Simulation summary

zinc-blende CdTe (space group F-43m), +1.5% biaxial strain in the (001) plane by PET-OMat-S (machine-learned potential) -> average κ_L at 300 K 5.621 W/(m K), κ_L perpendicular to c at 300 K 5.691 W/(m K), lattice contribution to the c-axis thermal conductivity at 300 K 5.482 W/(m K), average lattice thermal conductivity of the isotopically pure crystal at 300 K 5.713 W/(m K) [experimental value: unstrained CdTe (F-43m): thermal conductivity = 7.5 W/(m K) (300 K), thermal conductivity = 8 W/(m K) (295 K)]
A-type lanthanum oxide, at 2.5 GPa by PET-MAD-S 1.6 (machine-learned potential) -> average κ_L at 300 K 4.784 W/(m K), κ_L perpendicular to c at 300 K 5.156 W/(m K), lattice contribution to the c-axis thermal conductivity at 300 K 4.041 W/(m K), average lattice thermal conductivity of the isotopically pure crystal at 300 K 4.786 W/(m K)
cubic diamond (carbon) by GGA-PBEsol -> average κ_L at 300 K 2359 W/(m K), average lattice thermal conductivity of the isotopically pure crystal at 300 K 3265 W/(m K) [experimental value: thermal conductivity = 2100 W/(m K) (diamond, 298 K, CVD-grown)]
lithium niobite (LiNbO₂), at 4 GPa by PET-MAD-S 1.6 (machine-learned potential) -> average κ_L at 300 K 17.92 W/(m K), κ_L perpendicular to c at 300 K 23.91 W/(m K), lattice contribution to the c-axis thermal conductivity at 300 K 5.950 W/(m K), average lattice thermal conductivity of the isotopically pure crystal at 300 K 18.07 W/(m K)
hexagonal lanthanum oxysulfide, at 2 GPa by PET-OMat-S+D3(BJ) (machine-learned potential) -> average κ_L at 300 K 12.96 W/(m K), κ_L perpendicular to c at 300 K 14.24 W/(m K), lattice contribution to the c-axis thermal conductivity at 300 K 10.40 W/(m K), average lattice thermal conductivity of the isotopically pure crystal at 300 K 12.98 W/(m K) [experimental value: La2O2S (hexagonal, P-3m1) at ambient pressure: thermal conductivity = 0.05 W/(cm K), or 5 W/(m K) (single crystal)]
wurtzite zinc oxide (space group P6₃mc), +1% uniaxial strain along [0001] by PET-OMAD-S+D3(BJ) (machine-learned potential) -> average κ_L at 300 K 43.43 W/(m K), κ_L perpendicular to c at 300 K 40.15 W/(m K), lattice contribution to the c-axis thermal conductivity at 300 K 49.99 W/(m K), average lattice thermal conductivity of the isotopically pure crystal at 300 K 48.24 W/(m K) [experimental value: unstrained ZnO (P63mc): thermal conductivity = 0.6 W/(cm K), thermal conductivity = 54 W/(m K) (single crystal, along c, 300 K); unstrained ZnO (wurtzite, P63mc): thermal conductivity = 60 W/(m K) (in the basal plane)]
layered perovskite strontium orthotitanate by PET-MAD-S 1.6 (machine-learned potential) -> average κ_L at 300 K 6.018 W/(m K), κ_L perpendicular to c at 300 K 6.724 W/(m K), lattice contribution to the c-axis thermal conductivity at 300 K 4.608 W/(m K), average lattice thermal conductivity of the isotopically pure crystal at 300 K 6.039 W/(m K) [experimental value: Sr2TiO4 (I4/mmm): thermal conductivity = 2.9 W/(m K) (film, 200 nm, along c, 295 K, time-domain thermoreflectance)]
C₃Si₂Ti (space group I4̄m2), +0.5% biaxial strain in the (001) plane by PET-OMAD-S (machine-learned potential) -> average κ_L at 300 K 113.3 W/(m K), κ_L perpendicular to c at 300 K 138.7 W/(m K), average lattice thermal conductivity of the isotopically pure crystal at 300 K 126.2 W/(m K)